First-principles data

[GGA-PBEsol] ordered In₀.₅Al₀.₅Te (space group R3̄m, rhombohedral), uniaxial strain ε = -1.2% along [112̄0]: V/N = 27.9 Å³ per atom
[MS2] ordered MnSe₀.₅Te₀.₅ (space group P4/mmm, tetragonal) (remark: not the ground state): magnetic moment per atom = 2.42 μ_B/atom
[HSE] CuAu-I ordered InGaAs2 (space group P-4m2): theoretical bandgap energy = 0.67 eV [experiment: Ga0.5In0.5As (alloy): band gap = 0.8 eV (polycrystal, 100 K, direct, n = 5e16 to 2.5e18 cm-3, photoconductivity)]
[GGA-PBE] SiO2 (space group Pna21): V/N = 15.5 Å³ per atom [experiment: SiO2 (P3121): volume = 12.56 Å³/atom (diffraction)]
[PET-OMat-S (machine-learned potential)] cubic CsPbF₃ (space group Pm3̄m, cubic) (remark: without LO-TO splitting): highest Γ-point phonon frequency = 151 1/cm
[r²SCAN] PtNiSi₂ (space group Pmn2₁, orthorhombic), ordered Pm structure with 100% unlike-atom pairs: near-Fermi-level density of states (DOS, window half-width ≈ 0.4 eV) = 0.279 states/eV per atom
[GGA-PBEsol] La4CuAlO8 (space group C2/m), +2.4% biaxial strain in the (010) plane, other dimensions held: energy relative to the unstrained structure = 13.31 meV atom⁻¹, average in-plane stress (σxx + σyy)/2 (tensile > 0) = 6.647 GPa
[LDA] Mg2GeSiN4 (space group Pc): K0 = 177 GPa
[CHGNet 0.3.0 (machine-learned potential)] Co₆Cu (space group R3̄m, rhombohedral), +2% (0001) biaxial strain, out-of-plane dimension fixed: energy relative to the unstrained structure = 7.616 meV atom⁻¹, average in-plane stress (σxx + σyy)/2 (tensile > 0) = 5.805 GPa
[vdW-DF2] cubic BaBiO₃ (space group Fm3̄m, cubic) (remark: doubtful): theoretical bandgap energy = 0.00 eV
[PET-OMat-S (machine-learned potential)] ordered W₀.₅Mo₀.₅Al₅ (space group P312, trigonal): elastic stiffness constant C44 = 110.8 GPa
[GGA-PBE] SnSi4C5 (space group I-4m2), +1.5% biaxial strain in the (100) plane, other dimensions held: average nearest-neighbor distance = 1.949 Å, shortest Sn–neighbor distance in the first coordination shell = 2.154 Å, distance from tin to the furthest atom in its first coordination sphere = 2.160 Å
[GGA-PBEsol] V2SeTe (space group P-6m2) (remark: not the ground state): formation energy per atom = -0.29 eV per atom
[GGA-PBEsol] Pb5S4Te (space group I-4m2): harmonic mean of the directional hole effective masses = 0.568 m0
[SevenNet-0 (machine-learned potential)] Ti₂Nb₂Co₅Ni (space group P4/mmm, tetragonal): formation energy per atom = -0.23 eV per atom
[PBE+D3(BJ)] Li2O (space group Fm-3m), +1% biaxial strain in the (111) plane: lowest zone-centre optic mode frequency (negative when imaginary) = 458.2 1/cm
[MACE-MPA-0 (machine-learned potential)] Ge3Si3N8 (space group Imm2): formation energy per atom = -0.48 eV per atom
[GGA-PBEsol] NaMoSO (space group R3m), -1% biaxial strain in the (0001) plane: near-Fermi-level density of states (DOS, window half-width ≈ 0.2 eV) = 0.386 states/eV per atom, mean carrier speed at the Fermi energy = 4.469 10⁵ m/s, energy relative to the unstrained structure = 1.997 meV atom⁻¹, average in-plane stress (σxx + σyy)/2 (tensile > 0) = -2.383 GPa
[GFN1-xTB (tight binding)] In4AlN5 (space group C2/m), +1% biaxial strain in the (001) plane: V/N = 13.7 Å³ per atom
[r²SCAN] IrCoSi₂ (space group Pmn2₁, orthorhombic), lattice parameters set to IrPtSi₂ values: average nearest-neighbor distance = 2.392 Å, Co-site bond length averaged over the 10 nearest neighbours = 2.663 Å
[PET-MAD-S 1.6 (machine-learned potential)] InBNAs (space group R3m, rhombohedral): lowest zone-centre optic mode frequency (negative when imaginary) = 104.2 1/cm
[GGA-PBEsol] Sb4Se5S, sheet, -0.8% uniaxial strain in its plane, at right angles to a shortest lattice vector: me* = 0.25 m0
[GGA-PBE] Ta₃V₈W (space group R3m, rhombohedral), -1.2% biaxial strain parallel to (0001): theoretical bandgap energy = 0.00 eV
[GGA-PBE] corundum V₂O₃ (space group R3̄c, rhombohedral), +1.5% biaxial strain parallel to (0001) (remark: doubtful): near-Fermi-level density of states (DOS, window half-width ≈ 0.2 eV) = 0.326 states/eV per atom, spin polarization near the Fermi level = 49.79 %
[GGA-PBEsol] Li3Pt (space group Fm-3m) (remark: doubtful): unit cell dimension a = 6.049 Å, average nearest-neighbor distance = 2.619 Å
[r2SCAN+rVV10] BAs (space group P6₃/mmc, hexagonal), -0.5% biaxial strain parallel to (0001): energy relative to the unstrained structure = 1.391 meV atom⁻¹, average in-plane stress (σxx + σyy)/2 (tensile > 0) = -2.372 GPa
[PET-OMAD-S (machine-learned potential)] AuAlTe₂ (space group R3̄m, rhombohedral): elastic stiffness constant C44 = 32.98 GPa, Poisson's ratio νH in the Hill approximation = 0.362, vL (polycrystal) = 3.658 km s⁻¹, transverse elastic wave velocity in the polycrystal = 1.702 km s⁻¹, θD^el = 199.2 K
[GGA-PBE] ordered Ta₀.₅Nb₀.₅N (space group Pmm2, orthorhombic), +2% biaxial strain parallel to (001): theoretical bandgap energy = 0.00 eV
[GFN1-xTB (tight binding)] InGaAlP₃ (space group Cm, monoclinic): Voigt–Reuss–Hill shear modulus = 34.00 GPa, VRH Young's modulus = 88.06 GPa, Poisson's ratio νH in the Hill approximation = 0.295, Vickers hardness (empirical model) = 5.133 GPa, vL (polycrystal) = 5.660 km s⁻¹, transverse elastic wave velocity in the polycrystal = 3.051 km s⁻¹
[r²SCAN] PbSi₄CGe₄ (space group R3m, rhombohedral): V/N = 20.7 Å³ per atom
[GGA-PBEsol] TiMg (space group Pm3̄m, cubic): K0 = 75 GPa
[GGA-PBEsol] LaCu₂Si₂ (space group I4/mmm, tetragonal), uniaxial strain ε = +1.5% along [110]: V/N = 16.7 Å³ per atom